Simulation summary

At the GGA-PBEsol level, monoclinic Fe5Pt3 in C2/m shows a magnetic moment of 1.8 μB per atom. At the WC level, NpP in Fm-3m shows a magnetic moment of 1.8 μB per atom. At the rMS-RPBEl level, V2TiS4Se2 in P3m1 shows a magnetic moment of 0.2 μB per atom. At the SOGGA level, monoclinic Pd3Co4Ni in Pm shows a magnetic moment of 1.1 μB per atom. At the BEEF-vdW level, rhombohedral Ni4CoCu3O8 in R-3m (same cell size and shape as Pd4CoCu3O8) (remark: doubtful) shows a magnetic moment of 0.2 μB per atom. At the v2-sregTM level, cubic MnRhCoGe in F-43m (+2% axial strain in the [111] direction) shows a magnetic moment of 1.3 μB per atom. As measured, MnRhCoGe (LiMgPdSn-type (Y-type) cubic Heusler, F-43m) has a saturation moment per atom of 1.225 μB (5 K, vibrating sample magnetometry up to 50 kOe). According to GGA-PBEsol, tetragonal Hf2FeZn in P4/mmm has a magnetic moment of 0.1 μB per atom. At the mBEEF level, tetragonal Zr2FeRh in P4/mmm shows a magnetic moment of 0.2 μB per atom. According to LDA, cubic CrCu3Te4 in P-43m has a magnetic moment of 0.1 μB per atom. According to vdW-DF-cx, orthorhombic HfZrMoTiO8 in P222 has a magnetic moment of 0.2 μB per atom. According to HSE06, monoclinic BaGd2Se3 in C2/m (biaxially strained by +1.6% in the (100) plane, cell otherwise fixed) has a magnetic moment of 0.0 μB per atom. At the PBEsol+SOC level, cubic SrCu3Si4O12 in Im-3 shows a magnetic moment of 0.1 μB per atom.